Simulation summary

Crystal, Symmetry, Functional, Mean atomic volume [A^3/atom], measured
α-LaS2, P21/c, MACE-MPA-0 (machine-learned potential), 23.3, LaS2 (Pnma): volume = 22.93 Å³/atom (diffraction)